First-principles data

We ran DFT-HSE06 on orthorhombic AlAsO$_{4}$ in C222$_{1}$, #20 and found that its calculated bandgap energy is 6.2 eV. We ran DFT (LDA) on tetragonal CrReO$_{6}$ in P4/mmm, #123 and found that its calculated bandgap energy is 0.0 eV. When orthorhombic Ru$_{4}$Co$_{2}$PdNi in Amm2, #38 (constrained to the Fe$_{4}$Co$_{2}$PdNi lattice) is calculated with DFT-HSE06, the calculated bandgap energy is 0.0 eV. We ran rMS-RPBEl on PdSe2 in Pa-3 (at 4 GPa) and found that its calculated bandgap energy is 0.0 eV. As measured, PdSe2 (Pbca) at ambient pressure has a band gap of 0.4 eV (powder, resistivity). We ran DFT-HSE06 on BaCaMnO4 in I4mm and found that its calculated bandgap energy is 2.1 eV. We ran DFT-HSE06 on TiBi in P63/mmc (started as NiAs type) and found that its calculated bandgap energy is 0.0 eV. When pyrite IrO$_{2}$ (under biaxial strain of -3% in the (001) plane) is calculated with DFT-PBEsol, the calculated bandgap energy is 0.0 eV. In experiments on unstrained IrO2 (rutile, P42/mnm), the band gap is 0 eV (metallic, no gap). When monoclinic ordered Mg$_{0.5}$Hg$_{0.5}$Se in C2/m, #12 is calculated with DFT-HSE06, the calculated bandgap energy is 0.0 eV.